| Formula | Space group | System | observed | Theory | Remark | Result |
|---|---|---|---|---|---|---|
| MgBe5S2Te4 | P3m1 | -1.5% uniaxial strain along [0001] | - | TPSSh | - | calculated band gap 1.4 eV |
| hexagonal MoIr3 intermetallic | P6_3/mmc | - | volume = 14.29 Å³/atom (diffraction) | HSEsol | - | volume 14 Å³/atom |
| monoclinic SSb4Se4Te | P2/m | -1.5% biaxial strain in the (001) plane | - | rev-vdW-DF2 | without LO-TO splitting | highest zone-center phonon 202 cm-1 |
| elpasolite Cl6Cs2KSc | - | - | - | PET-OMat-S (machine-learned potential) | - | formation energy -2.3 eV/atom |
| trigonal tin tungsten molybdenum selenide (Sn2WMoSe8) | P3m1 | - | - | rVV10 | without LO-TO splitting | highest zone-center phonon 297 cm-1 |
| trigonal F2O6P2Te | P-3 | - | - | HSE06+D3 | - | lowest optical phonon at the zone centre (negative if imaginary) 23.53 cm⁻¹ |
| orthorhombic GeO2 | Cmc2_1 | - | GeO2 (P42/mnm): volume = 9.26 Å³/atom (diffraction) | BEEF-vdW | - | volume 12 Å³/atom |
| rhombohedral ordered Mg0.5Zn0.5Se | R3m | -1.2% biaxial strain in the (0001) plane | - | GW (G0W0 from PBE) | - | calculated band gap 2.9 eV |